With DFT (PBEsol), we obtain for Fe substituting for Al (site 1 of 2) in D022 TaAl3 (I4/mmm) (1 in 27) a substitution energy of 0.99 eV. In the lab, Ba2In2O5 (Ima2) shows an optical gap of 2.94 eV (at an unstated temperature, by diffuse reflectance spectroscopy, on a polycrystal). Calculations on the (001) monoclinic Ba<sub>2</sub>In<sub>2</sub>O<sub>5</sub> surface (#12) (11.9 Å film) with hybrid DFT (HSE06) yield a calculated smallest valence-to-conduction band gap at the same k-point of 2.638 eV.